Experimentally, HgCl2 (Pnma) has a formation enthalpy of -55 kcal/mol (HgCl2 type, 298 K). With HSE06, corrected for spin-orbit coupling, we obtain for HgCl2 (Pnma) (remark: it relaxed far from the starting structure) an energy of formation of -0.74 eV per atom.
In experiments on Cr3Si (Pm-3n), the formation enthalpy is -0.325 eV/atom (298 K). Calculations on Cr$_3$Si (trichromium silicide) (No. 223) with PBE yield an energy of formation of -0.34 eV per atom.
Measurements on VAl3 (I4/mmm) find a formation enthalpy of -111 kJ/mol (at 298 K, by calorimetry). Calculations on D022 vanadium trialuminide with BLYP yield an energy of formation of -0.28 eV per atom.
Measurements on RbH2PO4 (I-42d) find a formation enthalpy of -1562.9 kJ/mol (298 K). With revPBE+D3, we obtain for paraelectric rubidium dihydrogen phosphate (No. 122) an energy of formation of -1.80 eV per atom.
When W10O29 (P2/m) is measured, the formation enthalpy is -16200 kJ/mol for W20O58, or -2.15 eV/atom (monoclinic). With HSE06+D3, we obtain for β-tungsten oxide (W$_{10}$O$_{29}$) an energy of formation of -2.02 eV per atom.
Calculations on Heusler Ru2HfSn (Fm-3m) with BEEF-vdW, with its ensemble's spread yield an energy of formation of -0.62 eV per atom.
Calculations on Ba3MgTa2O9 (P-3m1) with LDA yield an energy of formation of -3.39 eV per atom.
With r2SCAN+D4, we obtain for DyCuGe (P63mc) an energy of formation of -0.77 eV per atom.
With revPBE+D3, we obtain for Ti2GaN (P63/mmc) an energy of formation of -1.29 eV per atom.
Calculations on tetradymite-type Sb$_2$Te$_2$Se with rev-vdW-DF2 yield an energy of formation of -0.18 eV per atom.
Calculations on K$_3$Cr$_2$P$_3$S$_{12}$ (No. 14) with rev-vdW-DF2 (remark: it relaxed far from the starting structure) yield an energy of formation of -0.74 eV per atom.
Calculations on huntite-type gadolinium iron borate with PBEsol yield an energy of formation of -2.12 eV per atom.
With PBEsol, we obtain for Ba$_4$Ge$_3$S$_9$Cl$_2$ (No. 173) an energy of formation of -1.42 eV per atom.
Experimentally, YAg (Pm-3m) has a formation enthalpy of -53.6 kJ/mol. Calculations on YAg (Pm-3m) with rVV10 yield an energy of formation of -0.35 eV per atom.
Experiment gives TaPd3 (I4/mmm) a formation enthalpy of -144.4 kJ/mol (direct synthesis calorimetry at 1473 K). Calculations on D022 TaPd$_3$ with HSE06 yield an energy of formation of -0.58 eV per atom.
Calculations on cubic zirconium tungstate (No. 198) with PBEsol yield an energy of formation of -2.50 eV per atom.